Formula, Space group, System, Functional, Remark, Result, measured
SbGaP2, Pmmn, -, GGA-PBEsol, -, crystal density 5.561 g/cm3; nearest-neighbor distance averaged over all atoms 2.605 Å; lattice parameter a 3.758 Å; unit-cell edge length b 5.378 Å; lattice parameter c 7.489 Å; mean bond length between the Sb site and its 6 nearest neighbours 2.717 Å, -
orthorhombic CrIrO₄, Cmmm, -, GGA-PBE, not the ground state, crystal density 8.282 g/cm3; nearest-neighbor distance averaged over all atoms 1.931 Å; lattice parameter a 6.350 Å; unit-cell edge length b 6.355 Å; lattice parameter c 3.063 Å; mean bond length between the Ir site and its 6 nearest neighbours 1.982 Å, -
trigonal Zr₂SSe₃, P3̄m1, -, PBE+D3(BJ), -, crystal density 5.268 g/cm3; nearest-neighbor distance averaged over all atoms 2.642 Å; lattice parameter a 3.712 Å; mean bond length between the Zr site and its 6 nearest neighbours 2.654 Å, -
ScGaAl4N6, Cm, -, GGA-PBE, -, crystal density 3.710 g/cm3; nearest-neighbor distance averaged over all atoms 1.919 Å; lattice parameter a 16.75 Å; unit-cell edge length b 3.204 Å; lattice parameter c 5.116 Å; conventional-cell β 90.22 deg, -
monoclinic Sn₄SSeTe₆, Pm, -, rev-vdW-DF2, -, crystal density 6.335 g/cm3; nearest-neighbor distance averaged over all atoms 2.876 Å; lattice parameter a 7.279 Å; unit-cell edge length b 4.189 Å; lattice parameter c 11.63 Å; conventional-cell β 92.43 deg, -
rhombohedral AuTlP₂, R3m, -, GGA-PBEsol, -, crystal density 8.150 g/cm3; nearest-neighbor distance averaged over all atoms 2.436 Å; lattice parameter a 4.041 Å; lattice parameter c 20.03 Å; mean bond length between the Au site and its 4 nearest neighbours 2.402 Å, -
trigonal Ge₂Sc₂Se₅, P3̄m1, -, rev-vdW-DF2, -, crystal density 4.950 g/cm3; nearest-neighbor distance averaged over all atoms 2.721 Å; lattice parameter a 3.916 Å; lattice parameter c 15.92 Å; mean bond length between the Sc site and its 3 nearest neighbours 2.616 Å, -
cubic Sc₂IrLi, Fm3̄m, -, GGA-PBEsol, -, crystal density 7.110 g/cm3; nearest-neighbor distance averaged over all atoms 2.799 Å; lattice parameter a 6.464 Å; mean bond length between the Ir site and its 8 nearest neighbours 2.799 Å, -
tetragonal Mg₅SSe₄, I4̄m2, -, GGA-PBEsol, -, crystal density 3.071 g/cm3; nearest-neighbor distance averaged over all atoms 2.536 Å; lattice parameter a 4.161 Å; lattice parameter c 29.31 Å; mean bond length between the Mg site and its 4 nearest neighbours 2.546 Å, -
rock-salt SnSe, Fm-3m, -0.8% biaxial strain in the (001) plane, GGA-PBEsol, -, crystal density 6.366 g/cm3; nearest-neighbor distance averaged over all atoms 2.945 Å; shortest Sn nearest-neighbour distance 2.945 Å; longest Sn bond length in the first coordination shell 2.972 Å; out-of-plane strain normal to (001) 0.121 %, "unstrained SnSe (orthorhombic, Pnma): density = 6.18 g/cm³"
hexagonal ZnTe, P6₃/mmc, -, GGA-PBE, -, crystal density 6.677 g/cm3; nearest-neighbor distance averaged over all atoms 2.884 Å; lattice parameter a 4.074 Å; lattice parameter c 6.678 Å; minimum pair distance r_min around Zn sites 2.884 Å, "ZnTe (cubic, F-43m): density = 5.72 g/cm³ (298 K)"
CaGaSiH, P3m1, -, GGA-PBE, -, crystal density 3.291 g/cm3; lattice parameter a 4.115 Å; lattice parameter c 4.780 Å; mean bond length between the Si site and its 3 nearest neighbours 2.448 Å, "a = 4.091, c = 4.763 Å (diffraction)"